PET-OMAD-S (machine-learned potential) run on orthorhombic Ge3Al5 in No. 65 (remark: without LO-TO splitting) finished: highest zone-center phonon = 270 cm⁻¹
DFT (PBEsol) run on hexagonal NaAlPH in No. 186 (remark: without LO-TO splitting) finished: highest zone-center phonon = 1605 cm⁻¹
PET-OMat-S (machine-learned potential) run on cubic CrAg3S4 in No. 215, at the lattice parameters of CrAg3Se4 (remark: without LO-TO splitting) finished: highest zone-center phonon = 382 cm⁻¹
hybrid DFT (HSE06) run on orthorhombic ordered Ta0.25Nb0.75Mo in No. 47, uniaxial strain ∥ [010]: +0.8% (remark: without LO-TO splitting) finished: highest zone-center phonon = 259 cm⁻¹
hybrid DFT (HSE06) run on orthorhombic scandium digermanide (ScGe2) in No. 63, uniaxial strain ∥ [001]: +3.6% (remark: without LO-TO splitting) finished: highest zone-center phonon = 269 cm⁻¹
DFT (r2SCAN) run on tetragonal W2Mo2Si7Ge in No. 107, external pressure of 3 GPa (remark: without LO-TO splitting) finished: highest zone-center phonon = 445 cm⁻¹
DFT-LDA run on hexagonal CsScS2 in No. 194, uniaxial strain ∥ [1-100]: -1.5% (remark: without LO-TO splitting) finished: highest zone-center phonon = 375 cm⁻¹
DFT (r2SCAN) run on trigonal LuZr3In2 in No. 164 (remark: without LO-TO splitting) finished: highest zone-center phonon = 195 cm⁻¹
EAM (force field) run on hexagonal CuAl in No. 191 (remark: without LO-TO splitting) finished: highest zone-center phonon = 312 cm⁻¹
DFT (r2SCAN) run on cubic CsRbZnSe in No. 216, at the lattice parameters of CsRbZnTe (remark: without LO-TO splitting) finished: highest zone-center phonon = 66 cm⁻¹
DFT-LDA run on cubic LiCdCl3 in No. 221 (remark: without LO-TO splitting) finished: highest zone-center phonon = 293 cm⁻¹
DFT (PBEsol) run on trigonal RbGaPH in No. 156 (remark: without LO-TO splitting) finished: highest zone-center phonon = 1601 cm⁻¹
rVV10 run on orthorhombic silyl chloride (SiH3Cl) in No. 31 (remark: without LO-TO splitting) finished: highest zone-center phonon = 2223 cm⁻¹
PET-MAD-S 1.6 (machine-learned potential) run on triclinic CuAg3Si2Se6 in No. 1 (remark: without LO-TO splitting) finished: highest zone-center phonon = 452 cm⁻¹
DFT (PBEsol) run on ScGaN2 in R-3m, +2% uniaxial strain along [0001] (remark: without LO-TO splitting) finished: highest zone-center phonon = 627 cm⁻¹
DFT (r2SCAN) run on cubic HfMnCuRh in No. 216, at the lattice parameters of HfMnIrRh (remark: without LO-TO splitting) finished: highest zone-center phonon = 191 cm⁻¹
MACE-MPA-0 (machine-learned potential) run on orthorhombic Ag2CuIn in No. 25 (remark: doubtful: it relaxed to a cell whose proportions differ from the given one's by over 8%; without LO-TO splitting) finished: highest zone-center phonon = 144 cm⁻¹
DFT (PBEsol) run on TiCr5 in C2/m, -0.8% biaxial strain in the (010) plane (remark: without LO-TO splitting) finished: highest zone-center phonon = 367 cm⁻¹
hybrid DFT (HSE06) run on HfNb2Mn in Immm (remark: without LO-TO splitting) finished: highest zone-center phonon = 250 cm⁻¹
DFT (r2SCAN) run on rhombohedral magnesium germanium nitride (MgGeN2) in No. 166, biaxially strained by +1.5% in the (10-10) plane (remark: without LO-TO splitting) finished: highest zone-center phonon = 681 cm⁻¹
DFT (PBEsol) run on tetragonal TiCoPtGa in No. 119, external pressure of 8 GPa (remark: without LO-TO splitting) finished: highest zone-center phonon = 305 cm⁻¹
DFT (PBEsol) run on monoclinic silicon(IV) oxide (SiO2) in No. 14, biaxially strained by +0.75% in the (100) plane (remark: without LO-TO splitting) finished: highest zone-center phonon = 1187 cm⁻¹; vs lab value: unstrained SiO2 (rutile (stishovite), P42/mnm): highest zone-centre phonon = 967 cm⁻¹ (Raman scattering)
EAM (force field) run on cubic Fe2Pd in No. 227 (remark: without LO-TO splitting) finished: highest zone-center phonon = 458 cm⁻¹
PET-OMAD-S (machine-learned potential) run on cubic ScTiW4 in No. 216 (remark: without LO-TO splitting) finished: highest zone-center phonon = 282 cm⁻¹